First-principles data

- In6GaSb2As5 (space group R3m): PET-OMAD-S (machine-learned potential) elastic tensor component C44 21.00 GPa, Poisson's ratio (Voigt–Reuss–Hill average) 0.294, theoretical Vickers hardness (H_v, empirical model) 3.597 GPa, v_L (polycrystal) 3.819 km/s, S-wave velocity of the polycrystalline material 2.062 km/s, Debye temperature from elastic wave velocities 222.7 K
- Fr2AsIBr4 (space group I4mm): PET-MAD-S 1.6 (machine-learned potential) elastic tensor component C44 8.25 GPa, Poisson's ratio (Voigt–Reuss–Hill average) 0.312, v_L (polycrystal) 2.002 km/s, S-wave velocity of the polycrystalline material 1.047 km/s, Debye temperature from elastic wave velocities 100.6 K
- TlRbHgTe (space group F-43m): WC elastic tensor component C44 0.32 GPa, Poisson's ratio (Voigt–Reuss–Hill average) 0.470, median of the optical transition energies 2.506 eV
- HfTiMoZn (space group P4mm): PET-OMat-S (machine-learned potential) elastic tensor component C44 23.20 GPa, Poisson's ratio (Voigt–Reuss–Hill average) 0.371, v_L (polycrystal) 4.182 km/s, S-wave velocity of the polycrystalline material 1.891 km/s, Debye temperature from elastic wave velocities 245.7 K
- LaPtN (space group P42/mmc): MACE-MPA-0 (machine-learned potential) elastic tensor component C44 30.23 GPa, Poisson's ratio (Voigt–Reuss–Hill average) 0.349, v_L (polycrystal) 3.833 km/s, S-wave velocity of the polycrystalline material 1.848 km/s, Debye temperature from elastic wave velocities 233.8 K
- Lu2S (space group P63mc): SevenNet-l3i5 (machine-learned potential) elastic tensor component C44 40.38 GPa, Poisson's ratio (Voigt–Reuss–Hill average) 0.290, v_L (polycrystal) 3.545 km/s, S-wave velocity of the polycrystalline material 1.927 km/s, Debye temperature from elastic wave velocities 223.0 K
- Ca2PdSn (space group P4/mmm): DFT (PBEsol) elastic tensor component C44 32.30 GPa, direction-averaged Drude plasma frequency 5.412 eV, free-carrier plasma energy in the ab plane 6.183 eV, Drude plasma frequency for light polarized along c 3.377 eV, ρ_0λ averaged over transport directions 15.73 10⁻¹⁶ Ω m², ρλ perpendicular to the c-axis 12.21 10⁻¹⁶ Ω m²
- half-Heusler HfRhBi: DFT (PBEsol) elastic tensor component C44 55.13 GPa, Poisson's ratio (Voigt–Reuss–Hill average) 0.324, v_L (polycrystal) 4.100 km/s, S-wave velocity of the polycrystalline material 2.093 km/s, Debye temperature from elastic wave velocities 252.0 K
- KLi2Sb (space group Fm-3m): HSE12 elastic tensor component C44 8.65 GPa, Poisson's ratio (Voigt–Reuss–Hill average) 0.287, v_L (polycrystal) 3.805 km/s, S-wave velocity of the polycrystalline material 2.080 km/s, Debye temperature from elastic wave velocities 242.6 K
- MgCdZn4O6 (space group P3m1): PET-OMAD-S (machine-learned potential) elastic tensor component C44 28.43 GPa, Poisson's ratio (Voigt–Reuss–Hill average) 0.380, v_L (polycrystal) 5.646 km/s, S-wave velocity of the polycrystalline material 2.487 km/s, Debye temperature from elastic wave velocities 360.4 K
- LaNiP (space group I41md): hybrid DFT (HSE06) elastic tensor component C44 50.81 GPa, Poisson's ratio (Voigt–Reuss–Hill average) 0.284, v_L (polycrystal) 5.342 km/s, S-wave velocity of the polycrystalline material 2.933 km/s, Debye temperature from elastic wave velocities 365.3 K
- TaPt3 (space group P4/mmm): EAM (force field) (remark: doubtful: it relaxed to a cell whose proportions differ from the given one's by over 8%) elastic tensor component C44 48.25 GPa, Poisson's ratio (Voigt–Reuss–Hill average) 0.432, v_L (polycrystal) 3.459 km/s, S-wave velocity of the polycrystalline material 1.200 km/s, Debye temperature from elastic wave velocities 161.9 K
- HfCuAl (space group P-6m2): SevenNet-l3i5 (machine-learned potential) elastic tensor component C44 58.60 GPa, Poisson's ratio (Voigt–Reuss–Hill average) 0.337, v_L (polycrystal) 4.649 km/s, S-wave velocity of the polycrystalline material 2.307 km/s, Debye temperature from elastic wave velocities 302.2 K
- Ni2CuAl2 (space group P3m1): EAM (force field) elastic tensor component C44 17.91 GPa, Poisson's ratio (Voigt–Reuss–Hill average) 0.420, v_L (polycrystal) 4.865 km/s, S-wave velocity of the polycrystalline material 1.807 km/s, Debye temperature from elastic wave velocities 247.5 K
- K2RuBr6 (space group Fm-3m): DFT (PBEsol) elastic tensor component C44 9.13 GPa, maximum spin magnetic moment on a single atom 1.321 μB, Poisson's ratio (Voigt–Reuss–Hill average) 0.321, v_L (polycrystal) 2.448 km/s, S-wave velocity of the polycrystalline material 1.256 km/s, Debye temperature from elastic wave velocities 136.1 K
- SrLaPt2P2 (space group P-3m1): PET-OMAD-S (machine-learned potential) elastic tensor component C44 39.27 GPa, Poisson's ratio (Voigt–Reuss–Hill average) 0.326, v_L (polycrystal) 4.069 km/s, S-wave velocity of the polycrystalline material 2.068 km/s, Debye temperature from elastic wave velocities 249.8 K
- Zr4IrGa (space group I422): PET-OMat-S (machine-learned potential) elastic tensor component C44 37.32 GPa, Poisson's ratio (Voigt–Reuss–Hill average) 0.405, v_L (polycrystal) 4.100 km/s, S-wave velocity of the polycrystalline material 1.639 km/s, Debye temperature from elastic wave velocities 202.9 K
- HfTaNb (space group I4mm): PET-OMat-S (machine-learned potential) elastic tensor component C44 23.00 GPa, Poisson's ratio (Voigt–Reuss–Hill average) 0.382, v_L (polycrystal) 3.734 km/s, S-wave velocity of the polycrystalline material 1.635 km/s, Debye temperature from elastic wave velocities 203.5 K [lab value: HfTaNb (alloy, Im-3m): Debye temperature 189 K (calorimetric, relaxation calorimetry)]
- Al5N2PAs2 (space group R3m): PET-OMAD-S (machine-learned potential) elastic tensor component C44 35.54 GPa, Poisson's ratio (Voigt–Reuss–Hill average) 0.337, theoretical Vickers hardness (H_v, empirical model) 5.184 GPa, v_L (polycrystal) 6.422 km/s, S-wave velocity of the polycrystalline material 3.187 km/s, Debye temperature from elastic wave velocities 415.1 K
- Ta3Ti2 (space group I4/mmm): PET-OMat-S (machine-learned potential) (remark: doubtful: it relaxed to a cell whose proportions differ from the given one's by over 8%) elastic tensor component C44 36.58 GPa, Poisson's ratio (Voigt–Reuss–Hill average) 0.392, v_L (polycrystal) 3.921 km/s, S-wave velocity of the polycrystalline material 1.656 km/s, Debye temperature from elastic wave velocities 213.6 K
- Ga2AlBN4 (space group P-42m): PET-OMat-S (machine-learned potential) elastic tensor component C44 179.8 GPa, Poisson's ratio (Voigt–Reuss–Hill average) 0.227, theoretical Vickers hardness (H_v, empirical model) 21.09 GPa, v_L (polycrystal) 8.961 km/s, S-wave velocity of the polycrystalline material 5.325 km/s, Debye temperature from elastic wave velocities 819.5 K
- HgZn4Se3Te2 (space group R3m): PET-MAD-S 1.6 (machine-learned potential) elastic tensor component C44 21.70 GPa, Poisson's ratio (Voigt–Reuss–Hill average) 0.297, v_L (polycrystal) 3.709 km/s, S-wave velocity of the polycrystalline material 1.993 km/s, Debye temperature from elastic wave velocities 223.2 K
- TaPt (space group P4/nmm): PET-OMAD-S (machine-learned potential) elastic tensor component C44 128.5 GPa, Poisson's ratio (Voigt–Reuss–Hill average) 0.353
- W3MoAl2C2 (space group P3m1): PET-OMAD-S (machine-learned potential) elastic tensor component C44 125.1 GPa, Poisson's ratio (Voigt–Reuss–Hill average) 0.310, v_L (polycrystal) 4.862 km/s, S-wave velocity of the polycrystalline material 2.553 km/s, Debye temperature from elastic wave velocities 360.2 K